Compound	Space group	System	Functional	Remark	Result	measured
Pt2Pd5	C2/m	(001) biaxial strain, ε∥ = +2%, ε⊥ = 0	r²SCAN	-	average distance from each atom to its closest neighbor 2.771 Å; shortest Pd–neighbor distance in the first coordination shell 2.764 Å; longest Pd–neighbour distance in the first coordination sphere 2.859 Å	-
C26H17I2NO4	P-1	-	r2SCAN+D3(BJ)	doubtful: the cell isn't fully relaxed	formation energy -0.16 eV per atom	-
CrS	P6_3/mmc	biaxially strained by +1.2% in the (0001) plane	GGA-PBEsol	-	magnetic moment per atom 0.00 μB/atom	-
BaSnO3	R-3	at a pressure of 5 GPa	BLYP+D3	-	mean atomic volume 16.4 A^3/atom	BaSnO3 (Pm-3m) at ambient pressure: volume = 13.87 Å³/atom (diffraction)
LaIrGe2	Cmcm	-	r²SCAN	-	mean atomic volume 20.9 A^3/atom	-
LuSe2	Pmmn	-	rev-vdW-DF2	-	density of states within about 0.4 eV of the Fermi energy 0.153 states/eV per atom	-
TiSnPtS6	P3m1	-	HSE	-	calculated E_gap 1.03 eV	-
BaFe2Ga5	Immm	-	GGA-PBEsol	-	density of states within about 0.2 eV of the Fermi energy 0.780 states/eV per atom; degree of spin polarisation around EF -35.36 %; maximum spin magnetic moment on a single atom 1.169 μ_B	-
Ba4Zr3S10	I4/mmm	-	PBE0	-	calculated Eg^dir 2.227 eV	-
Fe2Pt5Ni3	C2/m	-	MACE-MPA-0 (machine-learned potential)	-	G_VRH 81.93 GPa; VRH Young's modulus 219.1 GPa; Poisson's ratio (Hill) 0.337; polycrystalline longitudinal sound velocity 4.668 km/s; polycrystalline shear wave velocity 2.315 km/s; Debye temperature from elastic constants 323.1 K	-
B6P5As	Cm	-	PET-MAD-S 1.6 (machine-learned potential)	-	compression modulus 165 GPa	-
TaRh	P21/m	-	BEEF-vdW	-	mean atomic volume 16.2 A^3/atom	-
In3B3N4As2	Amm2	-	rev-vdW-DF2	-	calculated E_gap 0.00 eV	-
Hf2TeSe	P-6m2	-	HSE	doubtful: it includes the strain energy of another functional's geometry	formation energy -0.96 eV per atom	-
CuCrS2	R3m	-	DFT-LDA	-	magnetic moment per atom 0.75 μB/atom	-
SiSn	Pnnm	-	SevenNet-0 (machine-learned potential)	-	mean atomic volume 27.7 A^3/atom	-
TaWV2GeSi	Pm	-	PET-OMat-S (machine-learned potential)	-	mean atomic volume 14.7 A^3/atom	-
CrPd12	Im-3	-	r²SCAN	not the ground state	magnetic moment per atom 0.04 μB/atom	-
Mg6TiO8	Fm-3m	+2% uniaxial strain parallel to [001]	rigid-ion Morse (force field)	without LO-TO splitting	top zone-centre optical mode 776 1/cm	-
BrI	Cmcm	-	HSE06+D3	-	effective mass of electrons 0.71 m_e	-
NbSn3SSe7	P3m1	-	DFT-LDA	-	formation energy -0.45 eV per atom	-
orthorhombic AgAlO2	-	(001) biaxial strain, ε∥ = +1%, ε⊥ = 0	r²SCAN	-	median optical transition energy 8.288 eV; strain energy per atom 1.675 meV/atom; average in-plane stress (tensile positive) 2.494 GPa	-
Ti5Ga6	Cmmm	-	GGA-PBEsol	-	density of states within about 0.4 eV of the Fermi energy 0.687 states/eV per atom	-
Na2H4InO4F	P4/nmm	-	SevenNet-l3i5+D3(BJ) (machine-learned potential)	-	compression modulus 31 GPa	-